Simulation summary

BaLuHO2 in P2_12_12_1 by r2SCAN -> calculated band gap 3.7 eV
Ca5TeSe3S in R3m by HSE06+D3 -> calculated band gap 2.0 eV
MgRe2N4 in Pnnm by HSE06 -> calculated band gap 0.8 eV
Rb2HfO2F2 in I4/mmm by DD-RSH-CAM with spin-orbit coupling -> calculated band gap 7.0 eV
Ti6PdZn in Pmna by r²SCAN+rVV10 -> calculated band gap 0.0 eV
TbNi3B2 in P6/mmm by r2SCAN (remark: 4f levels left out) -> calculated band gap 0.0 eV
MgTa2O6 in Pbcn by r2SCAN -> calculated band gap 3.8 eV [experiment: MgTa2O6 (P42/mnm): band gap = 4.28 eV (absorption edge in optical transmission)]
LiMg2AlF8 in P-42_1m by HSE06 -> calculated band gap 8.7 eV
AgHfF7 in P2_1 by HSE06 -> calculated band gap 2.8 eV
AlZr3Ti5WO20 in P-1 by r²SCANh -> calculated band gap 1.8 eV
Ba2Bi2O5 in P2_1/c by DD-RSH-CAM with spin-orbit coupling -> calculated band gap 3.6 eV
Li2NiZnSb2 in I-42d by r2SCAN -> calculated band gap 0.0 eV
CsCuZnTe2 in I-4m2 by HSE06 -> calculated band gap 1.8 eV
BaCuSi2O6 in Pc by HSE06 -> calculated band gap 4.2 eV
YVO4 in I4_1/amd by evGW0 -> calculated band gap 5.7 eV [experiment: band gap = 3.8 eV]
Ba7Si21N32 in Pm by HSE06 -> calculated band gap 2.8 eV